Formula	Symmetry	Functional	Atomic volume [A^3/atom]	observed
rhombohedral Co$_{17}$Th$_2$	-	DFT (r2SCAN)	12.9	-
Ni4B3	C2/c	DFT (r2SCAN)	8.3	volume = 8.52 Å³/atom (diffraction)
monoclinic Ga$_3$Ta$_2$Sc$_4$C$_3$	C2/c, monoclinic	DFT (r2SCAN)	15.8	-
tetragonal Al$_3$ZnTi$_4$	P4/mmm, tetragonal	DFT (r2SCAN)	15.9	-